DFT results

(0 1 0) monoclinic ordered Sn0.5Ge0.5Te surface [Cm], 6.4 Å film by DFT (PBEsol) → IP 4.5 eV
BaSeO3 [P21/m], (010) surface, 8.5 Å film by PBE0@PBE → IP 7.4 eV
rhombohedral GaGeTe [R-3m], 2D sheet, 2 layers by PBE+D3(BJ) → IP 4.7 eV
Cd2SSe [R-3m], (11-20) surface, 4.0 Å film by PW91 → IP 5.3 eV
monoclinic ordered GeS0.5Se0.5 [P21/m], 2D sheet, 3 layers by MS2 → IP 4.8 eV; vs experiment: GeS0.5Se0.5 (alloy, Pnma): ionisation energy 5.6 eV (XPS)
(0 0 1) triclinic RuP4 surface, 11.6 Å film by DFT (PBE) → IP 4.9 eV
(11-20) rhombohedral ordered InP0.5Sb0.5 surface [R3m], 4.4 Å film by DFT (PBEsol) → IP 5.1 eV
(1 0 0) orthorhombic HfGeO4 surface [Cmmm], 6.5 Å film by DFT (PBEsol) → IP 8.1 eV
(1 1 0) rock-salt PbSe surface, 4.4 Å film by revTPSS → IP 4.8 eV
LaOI [P4/nmm], sheet, 2 layers by vdW-DF-cx → IP 6.5 eV
(11-20) rhombohedral LiYS2 surface [R-3m], 5.8 Å film by DFT (PBEsol) → IP 4.4 eV
(1 1 0) chalcopyrite CuGaSe2 surface [I-42d], 7.9 Å film by DFT (PBEsol) → IP 5.2 eV
(0 1 0) orthorhombic Au2O3 surface [Fdd2], 6.4 Å film by DFT-LDA → IP 6.9 eV
(1 1 0) tetragonal ordered Mg0.5Zn0.5O surface [P4/mmm], 10.7 Å film by PBE0@PBE (remark: doubtful: the step to a band edge, which was taken from another method's bands, may not hold here) → IP 6.4 eV
(0 0 1) trirutile-type Li2TiF6 surface, 4.5 Å film by DFT (r2SCAN) → IP 8.9 eV
As2Se3, neutral vacancy on the Se sublattice (site 1 of 2) in a sheet, 30-atom cell by DFT (PBE) → IP 5.1 eV